Computed values

PBE predicts that a (100) slab of orthorhombic GaAl<sub>2</sub>P<sub>2</sub>As (Imm2) (d<sub>slab</sub> = 11.7 Å) has an ionization energy of 5.46 eV. PBE+D3(BJ) predicts that a 2D form of orthorhombic BiSbS<sub>2</sub>I<sub>2</sub> (Pmc2<sub>1</sub>) (1-layer slab) has an ionization energy of 6.18 eV. LDA predicts that a (100) slab of tetragonal GaAlWO<sub>6</sub> (P-42<sub>1</sub>m) (d<sub>slab</sub> = 9.2 Å) has an ionization energy of 7.86 eV. PBE gives a (100) slab of orthorhombic SnGe (Pmm2) (film thickness: 6.6 Å, termination: H) an ionization energy of 4.65 eV. Experimentally, the (110) surface of ZnSe (F-43m) has an ionisation energy of 6.82 eV ((110) face). HSE06@PBE gives a (110) slab of zinc-blende ZnSe (d<sub>slab</sub> = 15.9 Å) an ionization energy of 6.33 eV. LDA predicts that a thin film exposing the (110) face of HfSnS<sub>4</sub> (roughly 8 Å in thickness, a {100} face of the cubic parent, outermost sulfur substituted with tellurium) has an ionization energy of 5.80 eV. PW91 gives a (100) slab of orthorhombic GeSiO<sub>4</sub> (Cmmm) (d<sub>slab</sub> = 15.3 Å) an ionization energy of 8.02 eV. PBEsol+U gives the (110) surface of MgZnO2 (P4/mmm) (4.3 Å film) an ionization energy of 5.26 eV. PBE gives a (10-11) slab of α-Ga<sub>2</sub>O<sub>3</sub> (R-3c) (d<sub>slab</sub> = 4.2 Å) an ionization energy of 7.04 eV. MS2 gives the (11-20) surface of AlBNP (P3m1) (11.1 Å film) an ionization energy of 5.14 eV. In the lab, AlN (P63mc) shows an ionisation energy of 9.5 eV (air-exposed epitaxial film, unchanged after sputter and anneal, synchrotron ARUPS). PBEsol gives a (110) slab of zinc-blende AlN (d<sub>slab</sub> = 6.2 Å) an ionization energy of 5.80 eV. r2SCAN predicts that the (0001) surface of β-Si3N4 (P63/m) (7.3 Å film) has an ionization energy of 6.01 eV. LDA gives a 2D form of SnBiSbS<sub>4</sub> (remark: doubtful) an ionization energy of 6.01 eV. rVV10 predicts that a 2D form of rhombohedral NiO<sub>8</sub>ICl (R3) (2-layer stack) (remark: doubtful) has an ionization energy of 8.21 eV. PBEsol predicts that a (010) slab of orthorhombic HfRuTiN<sub>3</sub> (Imm2) (d<sub>slab</sub> = 8.3 Å) has an ionization energy of 3.69 eV. LDA gives a (100) slab of orthorhombic ScIn<sub>2</sub>N<sub>3</sub> (Cmc2<sub>1</sub>) (d<sub>slab</sub> = 10.7 Å) an ionization energy of 5.77 eV.